Simulation summary

compound; symmetry; system; theory; remark; result; experiment
Ag3Sb; P-3m1; -; DFT (PBE); doubtful; mean Fermi velocity 11.26 10⁵ m/s; -
AuCu3-type LaPd3; -; -; AM05; -; mean Fermi velocity 7.246 10⁵ m/s; -
Ni3Si; Pm-3m; +1.6% uniaxial strain along [111], other dimensions held; DFT (PBE); -; "mean Fermi velocity 1.603 10⁵ m/s; energy relative to the unstrained cell 3.157 meV/atom; uniaxial stress, positive in tension 5.744 GPa"; -
PdTe; P63/mmc; keeping the ScTe lattice; DFT (PBEsol); doubtful; mean Fermi velocity 4.493 10⁵ m/s; -
cubic ReO3; Pm-3m; -; DFT (LDA); -; "mean Fermi velocity 8.987 10⁵ m/s; Drude plasma energy (mean over directions) 5.892 eV; resistivity times mean free path, ρλ (mean over directions) 12.95 10⁻¹⁶ Ω m²"; plasma energy 5.5 eV
YGa2; P6/mmm; (11-20)-plane biaxial strain: -2.25%; optB86b-vdW; -; mean Fermi velocity 6.156 10⁵ m/s; -
WRe; Pm-3m; -; optB88-vdW; doubtful; mean Fermi velocity 5.973 10⁵ m/s; -
hcp Cd; P63/mmc; -; AM05; doubtful; mean Fermi velocity 12.10 10⁵ m/s; -